Formula & Space group & Case & Method & V/N [Å³ per atom] & measured \\
\hline
ZrHfNbN3 & Imm2 & - & MACE-MPA-0 (machine-learned potential) & 11.7 & - \\
Ga2AlSbAs2 & #6 & - & DFT (PBE) & 25.7 & - \\
BaSrHf2O6 & #123 & uniaxial strain ∥ [001]: -1% & SCAN & 13.9 & - \\
indium phosphide (InP) & - & (001) in-plane biaxial strain of +2% & DFT (PBE) & 27.0 & unstrained InP (F-43m): volume 25.41 Å³/atom (diffraction) \\